Crystal  Space group  Case  Theory  Remark  Volume [Å³ per atom]  measured
CoNiPt2  No. 47  4/4 SL  EAM (force field)  -  12.7  -
HfCo4Zn  No. 216  -  HSE06 hybrid DFT  doubtful  13.7  -
Ru2P2SeS  No. 7  2/2 SL  SevenNet-l3i5 (machine-learned potential)  -  16.0  -
zircon-type scandium vanadate  No. 141  -  r2SCAN meta-GGA  -  11.8  volume 11.79 Å³/atom (296 K, diffraction)